Crystal	Symmetry	System	Theory	Remark	Result	experiment
4H-zinc sulfide	-	Sb_S center (site 2 of 2), on 1 of 16 sublattice sites	HSE	doubtful	calculated largest gap near EF 1.761 eV; total spin magnetic moment of the cell 0.000 μ_B; largest local spin magnetic moment μ_spin 0.000 μ_B	undoped ZnS (4H, P63mc): band gap = 3.85 eV
Al7As5Sb2	No. 160	Sn_Al center (site 7 of 7), on 1 of 21 sublattice sites	HSE	doubtful	calculated largest gap near EF 0.567 eV; total spin magnetic moment of the cell 0.500 μ_B; largest local spin magnetic moment μ_spin 0.074 μ_B	-
enargite (Cu3AsS4)	-	-	HSE	doubtful	calculated largest gap near EF 1.296 eV	band gap = 1.24 eV
Ag3NO3Se	No. 161	As_N center, on 1 of 4 sublattice sites	r²SCAN+D3(BJ)-ATM	-	calculated largest gap near EF 0.813 eV; calculated energy of the lowest unoccupied state relative to the highest occupied state 0.813 eV	-
alpha-germanium telluride	-	-	AM05	-	calculated largest gap near EF 0.475 eV; calculated energy of the lowest unoccupied state relative to the highest occupied state 0.475 eV	optical gap = 0.8 eV (crystalline, approximate absorption edge, probably Burstein-shifted above the true gap)
vacancy-ordered double perovskite potassium hexachlorotitanate	-	V_Cl^0 center, supercell of 36 atoms	GGA-PBEsol	-	calculated largest gap near EF 2.137 eV; calculated energy of the lowest unoccupied state relative to the highest occupied state 0.000 eV	-
YK3B2O6	No. 58	Al_B center, dopant: Al, 25%	r²SCAN	-	calculated largest gap near EF 3.231 eV; calculated energy of the lowest unoccupied state relative to the highest occupied state 3.231 eV	-
hexagonal zinc selenide	-	Zr_Zn center, on 1 of 24 sublattice sites	HSE	-	calculated largest gap near EF 2.137 eV; calculated energy of the lowest unoccupied state relative to the highest occupied state 0.249 eV; largest local spin magnetic moment μ_spin 1.166 μ_B	undoped ZnSe (wurtzite, P63mc): band gap = 2.8 eV (0 K, direct)
lithium oxide	No. 62	P_O center, dopant: P, 6.25%	HISS	-	calculated largest gap near EF 4.210 eV; calculated energy of the lowest unoccupied state relative to the highest occupied state 2.333 eV; total spin magnetic moment of the cell 1 μ_B; largest local spin magnetic moment μ_spin 0.428 μ_B	undoped Li2O (Fm-3m): band gap = 8.0 eV (single crystal)
Hg2Zn4S3Se3	P1	Mg substituting for Zn (site 2 of 4), 1 in 8	HSE	-	calculated largest gap near EF 1.494 eV; calculated energy of the lowest unoccupied state relative to the highest occupied state 1.494 eV	-
Cd2Pb2S3Te	No. 1	Cd_Pb^0 center (next to 5 S and 1 Te), supercell of 32 atoms	HSE	-	calculated largest gap near EF 1.259 eV; calculated energy of the lowest unoccupied state relative to the highest occupied state 1.259 eV	-
ZrGeO4	I41/amd	S substituting for O, 1 in 24	HSE	-	calculated largest gap near EF 5.063 eV; calculated energy of the lowest unoccupied state relative to the highest occupied state 5.063 eV	-